Calculated properties

RuGeO$_4$(010) surface (space group #65), 6.3 Å film by r²SCAN → density of electronic states g(E) within roughly 0.2 eV on either side of the Fermi level 0.541 states/eV per atom
barium silver zirconium oxide BaAg$_2$ZrO$_4$ (space group #12) by GGA-PBEsol → calculated band gap 2.10 eV
cadmium mercury sulfide CdHgS$_2$ (space group #156), (11$\bar{2}$0) slab, 8.3 Å film by HSE06@PBE → valence band maximum below the vacuum level 6.54 eV
Fe2PtPd (space group Pmmm) by SevenNet-l3i5 (machine-learned potential) → modulus of rigidity (Hill average) 48.61 GPa, VRH Young's modulus 132.2 GPa, polycrystalline Poisson's ratio ν (Hill average) 0.360, longitudinal wave velocity of the polycrystalline aggregate 4.295 km s⁻¹, polycrystalline transverse sound velocity 2.009 km s⁻¹, elastic-constant Debye temperature T$_D$ 277.8 K
Bi$_4$S$_3$Te$_3$ (space group #12), sheet, 1 layer by PBE+D3(BJ) → energy of cleavage 0.35 J/m^2
PbSnSeTe(11$\bar{2}$0) surface (space group #160), 8.7 Å film by HSE06@PBE → calculated band gap 1.17 eV
intermetallic Ta$_2$Co(101) surface (space group #140), 5.7 Å film by GGA-PBEsol → average nearest-neighbor distance 2.492 Å, slab thickness between the outermost nuclei 4.173 Å, minimum nearest-neighbour distance 2.433 Å
SnZnS2 (space group R3m) by PBE0@PBE → calculated band gap 2.18 eV
tantalum nitride TaN (space group #189), neutral Ta vacancy (VTa) (6-fold site), 36-atom cell, Ta-rich by rev-vdW-DF2 (remark: doubtful: it includes the strain energy of another functional's geometry) → formation energy 3.94 eV
indium aluminum nitride InAlN$_2$ (space group #33), (010) slab, 10.0 Å film by PET-MAD-S 1.6 (machine-learned potential) → surface energy 1.89 J/m^2
ε-FeSi (space group P213), (001) surface, 11.1 Å film by GGA-PBEsol (remark: doubtful) → WF 4.56 eV
RuIrGeSi(110) surface (space group #99), 4.1 Å film by GGA-PBEsol → WF 5.08 eV
chalcopyrite CdGeAs$_2$(110) surface, 8.4 Å film by SevenNet-l3i5 (machine-learned potential) → surface energy 0.44 J/m^2
zirconium titanium tin telluride ZrTi$_2$SnTe$_8$ (space group #10), sheet, 2 layers by PBE+D3(BJ) → energy of cleavage 0.54 J/m^2
RbBSe$_3$(001) surface (space group #14), 5.9 Å film by HSE06@PBE → electron affinity (EA) 2.66 eV
monoclinic In$_2$Ge$_2$O$_7$(110) surface, 5.3 Å film by GGA-PBE → electron affinity (EA) 5.84 eV
Ge3Sn3N8 (space group Pm) by PBEsol+D3 → volume per atom 14.4 Å3/atom
intermetallic ScAu$_2$(100) surface (space group #139), 5.3 Å film by GGA-PBEsol → WF 4.04 eV
hafnium niobium nitride HfNbN$_2$ (space group #51), neutral Nb vacancy (VNb), 32-atom cell by r2SCAN+SOC → density of electronic states g(E) within roughly 0.4 eV on either side of the Fermi level 0.378 states/eV per atom
roquesite (CuInS$_2$) by GGA-PBEsol → a-axis length 5.488 Å, lattice parameter c 11.04 Å [experimental value: a = 5.51, c = 11.06 Å (experimental value quoted from Hahn et al.)]
corundum-type In$_2$S$_3$(0001) surface, 5.9 Å film by GGA-PBEsol → average nearest-neighbor distance 2.447 Å, slab thickness between the outermost nuclei 3.188 Å, minimum nearest-neighbour distance 2.402 Å
Sn4GeS3Te2 (space group R3m) by GGA-PBEsol → volume per atom 25.6 Å3/atom
beta-FeB(001) surface, 7.9 Å film by GGA-PBEsol → density of electronic states g(E) within roughly 0.2 eV on either side of the Fermi level 0.662 states/eV per atom, spin polarization near the Fermi level -43.29 %, maximum site-projected spin moment 1.847 Bohr magnetons
hafnium titanium nitride HfTiN$_2$ (space group #59) by PET-OMAD-S (machine-learned potential) → incompressibility 262 GPa
Pb3SiC2, neutral Pb-on-Si antisite in a sheet, 24-atom cell by r²SCAN (remark: doubtful) → WF 4.22 eV
IrCoAl2 (space group P4/mmm), Ga substituting for Al, 25% Ga by GGA-PBEsol (remark: doubtful: the average over energy may be far from the value at the Fermi level itself, and can even change the other way) → density of electronic states g(E) within roughly 0.4 eV on either side of the Fermi level 0.343 states/eV per atom
tantalum copper sulfide TaCuS$_2$ (space group #186), Ta-site vanadium, 1 in 8 by MACE-MPA-0 (machine-learned potential) → substitution energy E$_{sub}$ 0.73 eV
nickel sulfide NiS (space group #225), (001) slab, 14.0 Å film by GGA-PBEsol → surface energy 0.34 J/m^2
beryllium zirconium boride BeZrB (space group #187), (11$\bar{2}$0) slab, 5.1 Å film by PET-MAD-S 1.6 (machine-learned potential) → surface energy 3.02 J/m^2
La2BiAlO6 (space group R-3) by MACE-MPA-0 (machine-learned potential) → volume per atom 14.0 Å3/atom
InSe, sheet by r2SCAN+D4 → average in-plane Young's modulus of the sheet 53.70 N/m
VOCl (space group #59), sheet, 1 layer by LDA → WF 5.25 eV